First-principles data

r2SCAN meta-GGA gives Sr4SeS3 [C2/m] a lattice thermal conductivity along a at 300 K by the Boltzmann equation in r2SCAN of 6.60 W/(m K), a lattice thermal conductivity along b at 300 K by the Boltzmann equation in r2SCAN of 7.14 W/(m K), a lattice thermal conductivity along c at 300 K by the Boltzmann equation in r2SCAN of 5.84 W/(m K), a free path beyond which half of the heat is carried at 300 K by the Boltzmann equation in r2SCAN of 45.5 nm, a mean lattice thermal conductivity with one isotope of each element at 300 K by the Boltzmann equation in r2SCAN of 6.59 W/(m K) and a share of the heat-carrying phonons' scattering that is by four-phonon collisions at 300 K by the Boltzmann equation in r2SCAN of 7.2 %.
r2SCAN+rVV10 predicts that NiNdBr [P3̄m1] has a lattice thermal conductivity along a at 300 K by the Boltzmann equation in r2SCAN of 4.87 W/(m K), a lattice thermal conductivity along b at 300 K by the Boltzmann equation in r2SCAN of 4.87 W/(m K), a lattice thermal conductivity along c at 300 K by the Boltzmann equation in r2SCAN of 0.80 W/(m K), a free path beyond which half of the heat is carried at 300 K by the Boltzmann equation in r2SCAN of 20.6 nm, a mean lattice thermal conductivity with one isotope of each element at 300 K by the Boltzmann equation in r2SCAN of 3.55 W/(m K) and a share of the heat-carrying phonons' scattering that is by four-phonon collisions at 300 K by the Boltzmann equation in r2SCAN of 7.0 %.
r2SCAN+rVV10 gives TeSe [P1] a lattice thermal conductivity along a at 300 K by the Boltzmann equation in r2SCAN of 1.27 W/(m K), a lattice thermal conductivity along b at 300 K by the Boltzmann equation in r2SCAN of 1.14 W/(m K), a lattice thermal conductivity along c at 300 K by the Boltzmann equation in r2SCAN of 2.53 W/(m K), a free path beyond which half of the heat is carried at 300 K by the Boltzmann equation in r2SCAN of 21.4 nm, a mean lattice thermal conductivity with one isotope of each element at 300 K by the Boltzmann equation in r2SCAN of 1.61 W/(m K) and a share of the heat-carrying phonons' scattering that is by four-phonon collisions at 300 K by the Boltzmann equation in r2SCAN of 6.8 %.
r2SCAN meta-GGA gives chalcopyrite MgSiP2 [I-42d] a lattice thermal conductivity along a at 300 K by the Boltzmann equation in r2SCAN of 26.69 W/(m K), a lattice thermal conductivity along b at 300 K by the Boltzmann equation in r2SCAN of 26.69 W/(m K), a lattice thermal conductivity along c at 300 K by the Boltzmann equation in r2SCAN of 26.11 W/(m K), a free path beyond which half of the heat is carried at 300 K by the Boltzmann equation in r2SCAN of 203.1 nm, a mean lattice thermal conductivity with one isotope of each element at 300 K by the Boltzmann equation in r2SCAN of 27.11 W/(m K) and a share of the heat-carrying phonons' scattering that is by four-phonon collisions at 300 K by the Boltzmann equation in r2SCAN of 6.2 %.
r2SCAN meta-GGA predicts that In₂GeTe [I4̄2d] has a lattice thermal conductivity along a at 300 K by the Boltzmann equation in r2SCAN of 5.72 W/(m K), a lattice thermal conductivity along b at 300 K by the Boltzmann equation in r2SCAN of 5.72 W/(m K), a lattice thermal conductivity along c at 300 K by the Boltzmann equation in r2SCAN of 5.18 W/(m K), a free path beyond which half of the heat is carried at 300 K by the Boltzmann equation in r2SCAN of 101.9 nm, a mean lattice thermal conductivity with one isotope of each element at 300 K by the Boltzmann equation in r2SCAN of 5.61 W/(m K) and a share of the heat-carrying phonons' scattering that is by four-phonon collisions at 300 K by the Boltzmann equation in r2SCAN of 20.0 %.
r2SCAN meta-GGA predicts that Gd2Mo3O12 [C2/c] (remark: without scattering by spins) has a lattice thermal conductivity along a at 300 K by the Boltzmann equation in r2SCAN of 0.93 W/(m K), a lattice thermal conductivity along b at 300 K by the Boltzmann equation in r2SCAN of 1.05 W/(m K), a lattice thermal conductivity along c at 300 K by the Boltzmann equation in r2SCAN of 0.97 W/(m K), a mean lattice thermal conductivity with one isotope of each element at 300 K by the Boltzmann equation in r2SCAN of 0.98 W/(m K) and a lattice thermal conductivity in its best direction at 300 K by the Boltzmann equation in r2SCAN of 1.05 W/(m K).
r2SCAN meta-GGA predicts that Cu2AlBS4 [I-4] has a lattice thermal conductivity along a at 300 K by the Boltzmann equation in r2SCAN of 6.73 W/(m K), a lattice thermal conductivity along b at 300 K by the Boltzmann equation in r2SCAN of 6.73 W/(m K), a lattice thermal conductivity along c at 300 K by the Boltzmann equation in r2SCAN of 8.03 W/(m K), a free path beyond which half of the heat is carried at 300 K by the Boltzmann equation in r2SCAN of 180.1 nm, a mean lattice thermal conductivity with one isotope of each element at 300 K by the Boltzmann equation in r2SCAN of 7.22 W/(m K) and a share of the heat-carrying phonons' scattering that is by four-phonon collisions at 300 K by the Boltzmann equation in r2SCAN of 9.0 %.
r2SCAN meta-GGA gives Ti₂MnMgO₆ [R3] (remark: without scattering by spins) a lattice thermal conductivity along a at 300 K by the Boltzmann equation in r2SCAN of 8.61 W/(m K), a lattice thermal conductivity along b at 300 K by the Boltzmann equation in r2SCAN of 8.61 W/(m K), a lattice thermal conductivity along c at 300 K by the Boltzmann equation in r2SCAN of 7.53 W/(m K), a mean lattice thermal conductivity with one isotope of each element at 300 K by the Boltzmann equation in r2SCAN of 8.28 W/(m K) and a lattice thermal conductivity in its best direction at 300 K by the Boltzmann equation in r2SCAN of 8.61 W/(m K).
r2SCAN meta-GGA predicts that NbCa₅N₅ [Pbcm] has a lattice thermal conductivity along a at 300 K by the Boltzmann equation in r2SCAN of 4.07 W/(m K), a lattice thermal conductivity along b at 300 K by the Boltzmann equation in r2SCAN of 3.70 W/(m K), a lattice thermal conductivity along c at 300 K by the Boltzmann equation in r2SCAN of 5.24 W/(m K), a free path beyond which half of the heat is carried at 300 K by the Boltzmann equation in r2SCAN of 30.0 nm, a mean lattice thermal conductivity with one isotope of each element at 300 K by the Boltzmann equation in r2SCAN of 4.40 W/(m K) and a share of the heat-carrying phonons' scattering that is by four-phonon collisions at 300 K by the Boltzmann equation in r2SCAN of 4.7 %.
r2SCAN meta-GGA gives ScLa₃O₆ [R3̄] a lattice thermal conductivity along a at 300 K by the Boltzmann equation in r2SCAN of 5.57 W/(m K), a lattice thermal conductivity along b at 300 K by the Boltzmann equation in r2SCAN of 5.57 W/(m K), a lattice thermal conductivity along c at 300 K by the Boltzmann equation in r2SCAN of 4.90 W/(m K), a free path beyond which half of the heat is carried at 300 K by the Boltzmann equation in r2SCAN of 67.4 nm, a mean lattice thermal conductivity with one isotope of each element at 300 K by the Boltzmann equation in r2SCAN of 5.35 W/(m K) and a share of the heat-carrying phonons' scattering that is by four-phonon collisions at 300 K by the Boltzmann equation in r2SCAN of 2.9 %.
r2SCAN+rVV10 gives 1T-PtS₂ a lattice thermal conductivity along a at 300 K by the Boltzmann equation in r2SCAN of 126.89 W/(m K), a lattice thermal conductivity along b at 300 K by the Boltzmann equation in r2SCAN of 126.89 W/(m K), a lattice thermal conductivity along c at 300 K by the Boltzmann equation in r2SCAN of 4.39 W/(m K), a free path beyond which half of the heat is carried at 300 K by the Boltzmann equation in r2SCAN of 191.5 nm, a mean lattice thermal conductivity with one isotope of each element at 300 K by the Boltzmann equation in r2SCAN of 88.26 W/(m K) and a share of the heat-carrying phonons' scattering that is by four-phonon collisions at 300 K by the Boltzmann equation in r2SCAN of 3.8 %. Measurements on PtS2 (P-3m1) find a thermal conductivity of 85.6 W/(m K) (film, 4 nm, in the basal plane, 295 K, optothermal Raman).
r2SCAN+rVV10 predicts that Cd₃MgTe₄ [Amm2] has a lattice thermal conductivity along a at 300 K by the Boltzmann equation in r2SCAN of 4.15 W/(m K), a lattice thermal conductivity along b at 300 K by the Boltzmann equation in r2SCAN of 3.69 W/(m K), a lattice thermal conductivity along c at 300 K by the Boltzmann equation in r2SCAN of 3.93 W/(m K), a free path beyond which half of the heat is carried at 300 K by the Boltzmann equation in r2SCAN of 106.5 nm, a mean lattice thermal conductivity with one isotope of each element at 300 K by the Boltzmann equation in r2SCAN of 3.97 W/(m K) and a share of the heat-carrying phonons' scattering that is by four-phonon collisions at 300 K by the Boltzmann equation in r2SCAN of 31.2 %.
r2SCAN meta-GGA predicts that β-TaLi₃O₄ [C2/c] has a lattice thermal conductivity along a at 300 K by the Boltzmann equation in r2SCAN of 2.88 W/(m K), a lattice thermal conductivity along b at 300 K by the Boltzmann equation in r2SCAN of 2.89 W/(m K), a lattice thermal conductivity along c at 300 K by the Boltzmann equation in r2SCAN of 3.07 W/(m K), a free path beyond which half of the heat is carried at 300 K by the Boltzmann equation in r2SCAN of 28.3 nm, a mean lattice thermal conductivity with one isotope of each element at 300 K by the Boltzmann equation in r2SCAN of 2.96 W/(m K) and a share of the heat-carrying phonons' scattering that is by four-phonon collisions at 300 K by the Boltzmann equation in r2SCAN of 7.0 %.
r2SCAN meta-GGA gives MgSiSbP [I2₁2₁2₁] a lattice thermal conductivity along a at 300 K by the Boltzmann equation in r2SCAN of 9.77 W/(m K), a lattice thermal conductivity along b at 300 K by the Boltzmann equation in r2SCAN of 11.12 W/(m K), a lattice thermal conductivity along c at 300 K by the Boltzmann equation in r2SCAN of 8.75 W/(m K), a free path beyond which half of the heat is carried at 300 K by the Boltzmann equation in r2SCAN of 171.0 nm, a mean lattice thermal conductivity with one isotope of each element at 300 K by the Boltzmann equation in r2SCAN of 10.03 W/(m K) and a share of the heat-carrying phonons' scattering that is by four-phonon collisions at 300 K by the Boltzmann equation in r2SCAN of 7.9 %.
r2SCAN meta-GGA predicts that GdBN2 [R-3c] (remark: without scattering by spins) has a lattice thermal conductivity along a at 300 K by the Boltzmann equation in r2SCAN of 3.91 W/(m K), a lattice thermal conductivity along b at 300 K by the Boltzmann equation in r2SCAN of 3.91 W/(m K), a lattice thermal conductivity along c at 300 K by the Boltzmann equation in r2SCAN of 6.04 W/(m K), a mean lattice thermal conductivity with one isotope of each element at 300 K by the Boltzmann equation in r2SCAN of 4.69 W/(m K) and a lattice thermal conductivity in its best direction at 300 K by the Boltzmann equation in r2SCAN of 6.04 W/(m K).
r2SCAN meta-GGA gives YAG (Al₅Y₃O₁₂) [Ia3̄d] a lattice thermal conductivity along a at 300 K by the Boltzmann equation in r2SCAN of 9.61 W/(m K), a lattice thermal conductivity along b at 300 K by the Boltzmann equation in r2SCAN of 9.61 W/(m K), a lattice thermal conductivity along c at 300 K by the Boltzmann equation in r2SCAN of 9.61 W/(m K), a free path beyond which half of the heat is carried at 300 K by the Boltzmann equation in r2SCAN of 176.4 nm, a mean lattice thermal conductivity with one isotope of each element at 300 K by the Boltzmann equation in r2SCAN of 9.67 W/(m K) and a share of the heat-carrying phonons' scattering that is by four-phonon collisions at 300 K by the Boltzmann equation in r2SCAN of 2.1 %. Experiment gives it a thermal conductivity of 10 W/(m K) (YAG) and a thermal conductivity of 11 W/(m K) (298 K, undoped).